InGa$_7$PSb$_7$ [Cm, #8], Si$_\text{Ga}$ (site 6 of 7), substitution level 1/14 by DFT-PBEsol => calculated energy of the lowest unoccupied state relative to the highest occupied state 0.000 eV
beta-InSe, Ru$_\text{In}$, substitution level 1/16 by r2SCAN+rVV10 => calculated energy of the lowest unoccupied state relative to the highest occupied state 0.000 eV
Al$_3$BP$_2$As$_2$ [R3m, #160], neutral V$_\text{B}$, 32-atom simulation cell by DFT (LDA) (remark: doubtful: the moment doesn't fit the electron count, so bands are partly filled on this k-mesh) => calculated energy of the lowest unoccupied state relative to the highest occupied state 0.000 eV
ZrPdSi [Pnma], Bi substituting for Zr, 12.5% Bi by DFT (LDA) => calculated energy of the lowest unoccupied state relative to the highest occupied state 0.000 eV
platinum nitride (PtN$_2$) [Pa$\bar{3}$, #205], Ge$_\text{N}$, substitution level 1/16 by DD-r2SCANH => calculated energy of the lowest unoccupied state relative to the highest occupied state 0.000 eV
BeCu$_2$SiTe$_4$ [I$\bar{4}$2m, #121], Mn$_\text{Cu}$, substitution level 1/8 by DFT-r2SCAN (remark: doubtful: the moment doesn't fit the electron count, so bands are partly filled on this k-mesh) => calculated energy of the lowest unoccupied state relative to the highest occupied state 0.000 eV
zirconium platinum sulfide (Zr$_2$PtS$_6$) [P$\bar{3}$m1, #164], vanadium-for-Pt substitution, substitution level 1/4 by rVV10 => calculated energy of the lowest unoccupied state relative to the highest occupied state 0.000 eV
kesterite Cu$_2$ZnSnSe$_4$ by DFT (LDA) (remark: doubtful: the k-points may have missed a band edge, or a crossing of bands) => calculated energy of the lowest unoccupied state relative to the highest occupied state 0.036 eV
WGeAs [C2/m, #12], neutral N$_\text{i}$, 36-atom simulation cell by BEEF-vdW => calculated energy of the lowest unoccupied state relative to the highest occupied state 0.000 eV
magnesium cadmium zinc oxide (MgCd$_2$Zn$_5$O$_8$) [Pm, #6], neutral V$_\text{O}$ (site 2 of 8), 32-atom simulation cell by DFT-PBEsol => calculated energy of the lowest unoccupied state relative to the highest occupied state 0.166 eV
InGa3AsSb3 [Pmm2], neutral In vacancy, 32-atom cell by DFT-HSE06 => calculated energy of the lowest unoccupied state relative to the highest occupied state 0.000 eV
α2-Ti$_3$Al, Y$_\text{Ti}$, substitution level 1/18 by DFT-HSE06 => calculated energy of the lowest unoccupied state relative to the highest occupied state 0.000 eV
IrN2 [P21/c], Ge substituting for N (site 2 of 2), 1 in 32 by r2SCAN+SOC => calculated energy of the lowest unoccupied state relative to the highest occupied state 0.000 eV
indium aluminum arsenide (In$_5$Al$_2$As$_7$) [P1, #1], Hg$_\text{Al}$ (site 2 of 2), substitution level 1/4 by DFT (LDA) => calculated energy of the lowest unoccupied state relative to the highest occupied state 0.000 eV
triclinic B4 Cu1 Li6 O10 [P1], V_Li⁰ center (site 2 of 6), 42 atoms per supercell by r2SCAN0 => calculated energy of the lowest unoccupied state relative to the highest occupied state 2.791 eV, net μ$_{spin}$ per cell 1 Bohr magnetons, maximum spin magnetic moment on a single atom 0.755 Bohr magnetons
hafnium platinum germanide (HfPtGe) [Pnma, #62], neutral H$_\text{i}$, 24-atom simulation cell by DFT-r2SCAN => calculated energy of the lowest unoccupied state relative to the highest occupied state 0.000 eV
ilmenite-type MgGeO$_3$, Co$_\text{Mg}$, substitution level 1/8 by DFT-PBEsol => calculated energy of the lowest unoccupied state relative to the highest occupied state 0.514 eV
Ag$_2$Ga$_2$Se$_3$Te [C2, #5], Sb$_\text{Se}$ (site 1 of 2), substitution level 1/12 by DFT (LDA) => calculated energy of the lowest unoccupied state relative to the highest occupied state 0.000 eV
enargite-type Cu$_3$PSe$_4$, Zr$_\text{Cu}$ (site 1 of 2), substitution level 1/12 by DFT-PBEsol => calculated energy of the lowest unoccupied state relative to the highest occupied state 0.000 eV
MnPdO4 [P-1], Cr substituting for Mn, 1 in 6 by DFT-r2SCAN => calculated energy of the lowest unoccupied state relative to the highest occupied state 0.179 eV
Cd$_3$Zn$_5$S$_5$Se$_3$ [Pm, #6], Bi$_\text{Se}$ (next to 3 Cd and 1 Zn), substitution level 1/6 by DD-RSH-CAM => calculated energy of the lowest unoccupied state relative to the highest occupied state 0.000 eV
beryllium mercury telluride (BeHg$_2$Te$_3$) [P1, #1], Ag$_\text{Hg}$ (site 2 of 4), substitution level 1/8 by DFT-PBEsol => calculated energy of the lowest unoccupied state relative to the highest occupied state 0.000 eV
HfZrTiPdNi3As4 [P1] by DFT-HSE06 => calculated energy of the lowest unoccupied state relative to the highest occupied state 0.000 eV
Sn$_2$Ge$_7$Si$_3$ [Cm, #8], Al$_\text{Si}$ (next to 2 Ge and 2 Si), Al doping level: 16.7% by vdW-DF3-opt2 => calculated energy of the lowest unoccupied state relative to the highest occupied state 0.000 eV
β-LiFePO$_4$ by HISS => calculated energy of the lowest unoccupied state relative to the highest occupied state 4.941 eV, maximum spin magnetic moment on a single atom 3.607 Bohr magnetons; vs measured: LiFePO4 (olivine, orthorhombic, Pnma): ordered moment 4.09 μB (for Fe, quoted from earlier work)
stannite-type CZGS, Pt dopant on a Zn site (Pt_Zn), 1 of 4 replaced by DFT-PBEsol => calculated energy of the lowest unoccupied state relative to the highest occupied state 0.000 eV
titanium tin platinum selenide (TiSn$_2$PtSe$_8$) [P3m1, #156] by DFT-PBEsol => calculated energy of the lowest unoccupied state relative to the highest occupied state 0.000 eV
Sr$_{12}$Cd$_8$GeP$_{15}$ [Cm, #8] by DFT-HSE06 => calculated energy of the lowest unoccupied state relative to the highest occupied state 0.000 eV
stannite Cu$_2$CdSnS$_4$ [I$\bar{4}$2m, #121] by optPBE-vdW => calculated energy of the lowest unoccupied state relative to the highest occupied state 0.098 eV
indium gallium antimonide (In$_4$Ga$_3$Sb$_7$) [Cm, #8], neutral Sb$_\text{Ga}$ (site 1 of 3), 42-atom simulation cell by SOGGA => calculated energy of the lowest unoccupied state relative to the highest occupied state 0.000 eV
Sb$_2$STe$_2$ [P$\bar{1}$, #2] by MS0 => calculated energy of the lowest unoccupied state relative to the highest occupied state 0.137 eV
Ca-Ag compound Ca$_3$Ag$_8$ [Im$\bar{3}$m, #229], Au$_\text{Ag}$ (6-fold site), substitution level 1/32 by mBEEF => calculated energy of the lowest unoccupied state relative to the highest occupied state 0.000 eV